DFT results

In the lab, bulk Li2CO3 (C2/c) shows an optical gap of 7.5 eV (roughly, between 7.1 and 7.6 eV by the onset's assumed shape, at 295 K, by reflection electron energy loss spectroscopy). A (001)-oriented surface of zabuyelite (dilithium carbonate) (space group C2/c) (film thickness 8.7 Å) was studied in DFT (PBEsol), where its calculated band gap equals 5.2 eV.
A (112̄0)-oriented surface of CoNiSi₄ (space group R3̄m) (film thickness 5.7 Å) was studied in DFT (PBE) (remark: doubtful: it includes the strain energy of another functional's geometry), where its surface energy equals 1.6 J/m2.
A sheet of SnPbGe6S3Se5 was studied in HSE06 hybrid DFT (remark: doubtful: it includes the strain energy of another functional's geometry), where its energy of mixing from Sn2Ge6S3Se5 and Pb2Ge6S3Se5 as such sheets equals -0.818 meV/atom.
Fe₆IrNi₃Ru₂ (space group Cmmm) was studied in DFT (PBE) (remark: doubtful: the average over energy may be far from the value at the Fermi level itself, and can even change the other way), where its density of states within about 0.4 eV of the Fermi level equals 1.308 states/eV per atom and its spin polarisation near the Fermi level equals -7.24 %.
Within DFT-LDA, the neutral boron interstitial (Bᵢ) in vanadium(IV) selenide (space group P3̄m1) (24-atom simulation cell, +1.5% equibiaxial strain parallel to (0001)) is found to have a density of states within about 0.4 eV of the Fermi level of 0.650 states/eV per atom, a net spin moment of the cell of 0.000 μB and a largest spin moment on one atom of 0.000 μB.
Within DFT (PBEsol), Se substituting for As (site 1 of 4) in In5PAs4 (space group Cm) (1 in 12) is found to have a lattice constant a of 7.480 Å, a lattice constant b of 4.316 Å, a lattice constant c of 17.52 Å, a mean distance from the doped site to its 4 nearest neighbours of 2.741 Å and a change in volume per atom of 1.041 %.
Within r2SCAN meta-GGA, anti-CdI2-type dititanium monoxide is found to have an energy of formation of -2.0 eV/atom.
Within DFT (PBE), a carbon-for-nitrogen substitution (C_N) (next to 2 Al) in Al₂In₂N₃P (space group Cm) (site fraction 1/12) (remark: doubtful: it includes the strain energy of another functional's geometry) is found to have a substitution energy of 2.5 eV.
IrSi₄Ti₃ (space group Pm) was studied in PET-MAD-S 1.6 (machine-learned potential), where its bulk modulus equals 146 GPa.
Na2Bi2SO3 (space group Imm2) was studied in r2SCAN meta-GGA, where its energy of formation equals -1.2 eV/atom.
Within vdW-DF-cx, TaNb3N4 (space group P-6m2) is found to have a density of states within about 0.4 eV of the Fermi level of 0.114 states/eV per atom.
Within PBE+D3(BJ), a freestanding sheet of GeS₂Se₂Sn (space group Cm) (N = 2 layers) is found to have a mean distance to the nearest neighbour of 2.524 Å, a height between the outermost atoms of 9.047 Å and a mean spacing of the layers of 5.890 Å.
Within DFT (PBEsol), an antimony-for-selenium substitution (Sb_Se) (site 2 of 4) in Se₄Te₅ (space group P1) (site fraction 1/16) (remark: doubtful) is found to have a calculated gap between filled and empty levels of 0.000 eV.
Hf₂O₈SnTi (space group Immm) was studied in DFT (PBEsol), where its density equals 7.623 g/cm³, its mean distance to the nearest neighbour equals 2.006 Å, its lattice constant a equals 6.300 Å, its lattice constant b equals 6.684 Å, its lattice constant c equals 6.740 Å and its mean distance from Ti to its 6 nearest neighbours equals 1.982 Å.
Within DFT-LDA, a neutral W vacancy (site 3 of 3) in W2S3Se (space group P-6m2) (36-atom cell, from the pure elements) (remark: doubtful: it includes the strain energy of another functional's geometry) is found to have a defect formation energy of 6.4 eV.
Within rev-vdW-DF2, Sn2PtSSe5 (space group Cm) is found to have an energy of formation of -0.4 eV/atom.